According to DFT (PBEsol), the (110) surface of delta-TiH2 [Fm-3m] (13.9 Å film) has a work function of 3.22 eV.
At the DFT (PBEsol) level, the point defect Bi_Te in tellurium-I (1 out of 27) shows a lattice constant a of 4.326 Å, a mean distance from the doped site to its 2 nearest neighbours of 3.016 Å and a change in volume per atom of 0.039 %.
At the rigid-ion Morse (force field) level, LiNbO3-type magnesium metasilicate (remark: without LO-TO splitting) shows a highest zone-center phonon frequency of 950 cm⁻¹. When MgSiO3 (R-3) is measured, the highest zone-centre phonon is 802 cm⁻¹ (powder, 293 K, Raman spectroscopy).
According to DFT (PBEsol), the (110) facet of cubic aluminium antimonide (8.7 Å thick film) has a surface energy of 0.63 J/m².
According to SevenNet-0 (machine-learned potential), ordered SrHf0.5Zr0.5O3 [R3m, #160] has a volume of 14.5 Å³ per atom.
At the DFT (PBE) level, the point defect In_Al in ordered Ga0.5Al0.5 [R-3m, #166] (1 out of 16) (remark: doubtful) shows a substitution energy of 0.41 eV.
According to DFT (PBE), the point defect Se_S (next to 3 Cd and 1 Mn) in Cd2MnS3 [P3m1, #156] (1 out of 12) (remark: not the ground state) has a lattice constant a of 4.137 Å, a lattice constant c of 10.09 Å, a mean distance from the doped site to its 4 nearest neighbours of 2.608 Å and a change in volume per atom of 1.133 %.
At the DFT (PBE) level, the (110) facet of Ru3Ni [Cmc2_1, #36] (13.5 Å thick film) shows a mean distance to the nearest neighbour of 2.562 Å, a distance between the film's outermost nuclei of 12.15 Å and a shortest distance between two atoms of 2.466 Å.